First-principles data

At the MACE-MPA-0+D3(BJ) (machine-learned potential) level, ordered Mg$_2$Zr$_{0.5}$Ti$_{0.5}$O$_4$ (C2/m) (+4.5% strain applied along the [001] axis) shows an energy difference ΔE with respect to the unstrained lattice of 15.82 meV per atom and a uniaxial stress σ (positive in tension) of 9.705 GPa. According to PBE, L12 Fe3Ni (Pm-3m) (-1.2% biaxial strain in the (111) plane) has a magnetization M of 1.4 μ_B/atom. At the PBEsol+D3(BJ) level, SnSi3O8 (P2/m) shows an effective mass of electrons of 0.41 m₀. According to PET-OMat-S (machine-learned potential), Au3Ag2In2Bi3 (C2/m) has a formation energy of 0.0 eV/atom. Measurements on SiC (F-43m) find a volume of 10.35 Å³/atom (diffraction). According to LDA, 3C-SiC has a V/N of 10 Å^3/atom. At the GFN1-xTB (tight binding) level, ScB$_5$N$_6$ (Amm2) (using the AlB$_5$N$_6$ cell parameters) (remark: doubtful: it relaxed to a cell whose proportions differ from the given one's by over 8%) shows a calculated E$_g$ (direct) of 0.582 eV. According to r2SCAN, Ge5Si3 (P3m1) (-2.4% uniaxial strain along [0001]) has an energy difference ΔE with respect to the unstrained lattice of 7.467 meV per atom and a uniaxial stress σ (positive in tension) of -4.574 GPa. At the HSE03 level, ZrVS$_4$ (P$\bar{6}$m2) (using the ZrMoS$_4$ cell parameters) shows a calculated energy gap of 0.0 eV. At the SevenNet-l3i5+D3(BJ) (machine-learned potential) level, TaNbV2O10 (Amm2) (+3% biaxial strain in the (001) plane, other dimensions held) shows an energy difference ΔE with respect to the unstrained lattice of 15.80 meV per atom and an average in-plane normal stress (+ tensile, − compressive) of 5.106 GPa. According to PBE, VSe (Fm-3m) (started as rocksalt) (remark: not the ground state) has a DOS within ~0.2 eV of E$_F$ of 1.341 states/eV per atom, an average Fermi velocity of 1.980 10⁵ m/s, a spin polarization P close to the Fermi level of 83.52 % and a largest on-site spin moment of 2.332 Bohr magnetons. Measurements on FeF2 (P42/mnm) find an ordered moment of 4.05 μB (for Fe, at a low temperature). At the LDA+U level, rutile-type FeF$_2$ shows a largest on-site spin moment of 3.692 Bohr magnetons. At the r2SCAN level, YSc$_4$N$_5$ (I4/mmm) shows a V/N of 12 Å^3/atom. According to PBEsol, ordered Zr$_{0.25}$Ti$_{0.75}$N (Pm$\bar{3}$m) has a V/N of 10 Å^3/atom. At the LAK level, Ba (Im$\bar{3}$m) shows a DOS within ~0.4 eV of E$_F$ of 1.468 states/eV per atom, a direction-averaged Drude plasma frequency of 2.800 eV and a direction-averaged ρλ of 27.02 10⁻¹⁶ Ω m². At the HSE06 level, H$_2$MnFeO$_4$ (Pmc2$_1$) (P = 6 GPa) shows a largest on-site spin moment of 4.162 Bohr magnetons. According to PBE, Ba2HfO4 (I4/mmm) (at 4 GPa) has a bulk elastic modulus of 130 GPa. At the r²SCAN+rVV10 level, InCrBr$_3$ (P2$_1$/c) (under biaxial strain of -1.5% in the (001) plane, other dimensions fixed) shows a magnetization M of 0.8 μ_B/atom. According to PET-OMat-S (machine-learned potential), Ta2WCo9 (R3m) has a V/N of 12 Å^3/atom. According to PBEsol, Co$_3$Pt$_2$Cu$_3$Al$_8$ (Pmm2) has a lattice parameter a of 2.909 Å, a b lattice parameter of 5.911 Å, a unit cell dimension c of 11.77 Å, a mass per unit volume of 7.989 g/cm³, an average nearest-neighbor distance ⟨d$_{NN}$⟩ of 2.507 Å and a minimum first-shell distance around Pt of 2.599 Å. At the PBE level, cubic Laves phase ScCo$_2$ shows a DOS within ~0.2 eV of E$_F$ of 1.118 states/eV per atom, a spin polarization P close to the Fermi level of -47.81 % and a largest on-site spin moment of 1.087 Bohr magnetons. At the LDA+SOC level, YPd$_2$Si$_2$ (I4/mmm) shows a DOS within ~0.2 eV of E$_F$ of 0.499 states/eV per atom. According to PET-OMat-S (machine-learned potential), CaLuScTe$_2$Se$_2$ (P2/m) has a bulk elastic modulus of 39 GPa. According to PBE, Sr$_2$ZrSnO$_6$ (C2/m) (biaxially strained by -0.75% in the (001) plane) has a distance from tin to the furthest atom in its first coordination sphere of 2.090 Å and an out-of-plane strain normal to (001) of 0.561 %. At the MACE-MPA-0 (machine-learned potential) level, PdPt$_3$Si$_4$ (Amm2) (+2% strain applied along the [010] axis) shows a V/N of 14 Å^3/atom.